First-principles data

Sc2Ru2C3 in C2/m, no. 12
functional: r²SCAN
atomic volume: 13 Å3/atom

C32H26N2 in P-1, no. 2
functional: r²SCAN+rVV10
atomic volume: 9 Å3/atom

V10Si6C in P-31m, no. 162
functional: r²SCAN
atomic volume: 12 Å3/atom

Cs3SI in Pnma, no. 62
functional: r²SCAN+rVV10
atomic volume: 48 Å3/atom

Gd2YMg3Rh2Pd in Amm2, no. 38
functional: r²SCAN
atomic volume: 21 Å3/atom

Ce3Ni6Si2 in Im-3m
functional: r²SCAN
atomic volume: 15 Å3/atom
expt.: volume = 15.80 Å³/atom (diffraction)

Cs3CuCd2F9 in C2/m, no. 12
functional: r²SCAN+U
atomic volume: 17 Å3/atom

La2MgIr2 in P4/mbm, no. 127
functional: r²SCAN
atomic volume: 24 Å3/atom

Li4Be3(PO4)3I in P-43n, no. 218
functional: r²SCAN
atomic volume: 12 Å3/atom

LaEuTe4 in P4mm
functional: r²SCAN+rVV10
atomic volume: 31 Å3/atom

Ag2AsSe3 in Imm2
functional: r²SCAN+rVV10
atomic volume: 25 Å3/atom

Y2Fe12As7 in P-6, no. 174
functional: r²SCAN
atomic volume: 15 Å3/atom

Zr5TiIr6 in C2/m, no. 12
functional: r²SCAN
atomic volume: 18 Å3/atom

AcPa3O8 in R-3m, no. 166
functional: r²SCAN
atomic volume: 14 Å3/atom

LaPt4Al6 in P-6m2, no. 187
functional: r²SCAN
atomic volume: 17 Å3/atom

Mn4Te3Se in P-6m2, no. 187
functional: r²SCAN
atomic volume: 23 Å3/atom

HfRhAl in Pnma
functional: r²SCAN
atomic volume: 17 Å3/atom

Cs2Tl3Cl5 in C2/m, no. 12
functional: r²SCAN+rVV10
atomic volume: 36 Å3/atom

MgSc2S3 in P-3m1
functional: r²SCAN
atomic volume: 18 Å3/atom

YRhCu4 in F-43m, no. 216
functional: r²SCAN
atomic volume: 14 Å3/atom

CaZr4Se8 in R-3m, no. 166
functional: r²SCAN+rVV10
atomic volume: 26 Å3/atom

CaPdPt in Imma
functional: r²SCAN
atomic volume: 19 Å3/atom

Y2Au4Zn3 in Cmce, no. 64
functional: r²SCAN
atomic volume: 19 Å3/atom

Rb5Pu3O12 in P-62m
functional: r²SCAN+U
atomic volume: 19 Å3/atom